First-principles data

AgGaS2 [P3m1] by HSE06 hybrid DFT -> computed electronic band gap 1.83 eV [experiment: AgGaS2 (I-42d): band gap = 2.67 eV (powder, UV-visible diffuse reflectance)]